Computed values

| Formula | Symmetry | Case | observed | Theory | Remark | Result |
|---|---|---|---|---|---|---|
| tetragonal V2CrMn | P4/mmm | - | - | HSE06 hybrid DFT | - | lowest optical phonon at the zone centre (negative if imaginary) 215.0 cm⁻¹ |
| rhombohedral CdZnSeTe | R3m | using the MgZnSeTe cell parameters | - | DFT (PBEsol) | - | mean distance to the nearest neighbour 2.564 Å; mean distance from the Cd site to its 4 nearest neighbours 2.694 Å |
| hexagonal CdTe | P6_422 | - | CdTe (F-43m): volume 34.01 Å³/atom (diffraction) | SevenNet-l3i5 (machine-learned potential) | - | volume 32 Å³/atom |
| tetragonal FeCoNi2 | I4/mmm | ε_biax = -1.2% in the (001) plane | - | r2SCAN meta-GGA | - | volume 11 Å³/atom |
| tetragonal RbLiCoSe2 | I-4m2 | - | - | HSE06 hybrid DFT | not the ground state; doubtful: it includes the strain energy of another functional's geometry | formation energy -1.1 eV/atom |
| orthorhombic Ti3Ni4Ge4 | Immm | (001) in-plane biaxial strain of +1%, no out-of-plane cell relaxation | - | DFT (PBEsol) | - | density of states within about 0.4 eV of the Fermi level 0.616 states/eV per atom; energy relative to the unstrained cell 2.557 meV/atom; mean in-plane stress, positive in tension 3.842 GPa |
| Hf4TiSe5Te5 | P3m1 | - | - | HSE06 hybrid DFT | doubtful: it includes the strain energy of another functional's geometry | formation energy -1.2 eV/atom |
| Ni2GeSi | Pmc21 | - | - | r2SCAN meta-GGA | - | formation energy -0.4 eV/atom |
| Fe5Pt3 | I-4m2 | - | - | PBEsol+DMFT | - | largest lasting moment of a d shell in the paramagnet 2.664 μB; largest instantaneous moment of a d shell 2.871 μB |
| tetragonal NbTi3P2 | I4mm | - | - | r2SCAN meta-GGA | - | shear modulus (Hill average) 95.15 GPa; Young's modulus (Hill average) 241.4 GPa; elastic constant C11 254.2 GPa; elastic constant C12 136.2 GPa; elastic constant C13 108.6 GPa; elastic constant C33 359.2 GPa |
| rhombohedral LaAu2Sn | R-3m | using the UAu2Sn cell parameters | - | BEEF-vdW | - | density of states within about 0.4 eV of the Fermi level 0.383 states/eV per atom |
| CrAl | Fd-3m | +3% biaxial strain in the (110) plane, other dimensions held | - | HSE06 hybrid DFT | - | theoretical band gap 0.4 eV |
| orthorhombic Ni2CuIn5 | Imm2 | - | - | r²SCAN+rVV10 | - | density of states within about 0.2 eV of the Fermi level 0.434 states/eV per atom |
| rhombohedral TaRuNiSi3 | R3m | - | - | LAK | doubtful: it includes the strain energy of another functional's geometry | formation energy -0.3 eV/atom |
| monoclinic Co2Ni3Pt3Al4 | Pm | under 10 GPa pressure | - | r2SCAN meta-GGA | - | longest distance from Pt to its first shell of neighbours 2.748 Å; change in volume -4.892 % |
| monoclinic AlSeF | C2/m | - | - | HSE06+D3(BJ) | - | theoretical smallest direct gap 4.533 eV |
| Sc6WO12 | R-3 | at 3 GPa | - | AK13 | doubtful | mean electron effective mass 5.92 m_e |
| hexagonal PtCu6Al | P-6m2 | - | - | r2SCAN meta-GGA | - | formation energy -0.2 eV/atom |
| cubic ScCa2TaO6 | Fm-3m | - | - | r2SCAN meta-GGA | - | mean electron effective mass 0.56 m_e |
| monoclinic RuPd2NiSi4 | Pm | - | - | vdW-DF3-opt1 | - | theoretical band gap 0.0 eV |
| L12 NbRu3 | Pm-3m | - | - | r2SCAN meta-GGA | - | density of states within about 0.2 eV of the Fermi level 1.075 states/eV per atom; mean Fermi velocity 5.002 10⁵ m/s; shear modulus (Hill average) 138.7 GPa; Young's modulus (Hill average) 358.0 GPa; elastic constant C11 412.0 GPa; elastic constant C12 222.0 GPa |
| orthorhombic SbAl4PAs4 | Imm2 | under 2 GPa pressure | - | r2SCAN meta-GGA | - | volume 24 Å³/atom |
| monoclinic Ir2Sn2SeS | Pc | ε_biax = -2.4% in the (010) plane | - | DFT (PBEsol) | - | mean electron effective mass 2.28 m_e |
| orthorhombic NbAu5 | Cmmm | - | - | DFT (PBEsol) | - | volume 17 Å³/atom |